Computed values

Formula, Symmetry, System, Functional, Calculated band gap [eV], measured
Co3 Ni2, P4/mmm, "biaxial ε_∥ = +2.25%, (110) plane", PBEsol, 0.00, -
C2H8CdI2N4S2, P2_1/c, -, DD-RSH-CAM, 5.63, optical gap = 3.83 eV (ultraviolet cut-off of the transmission spectrum)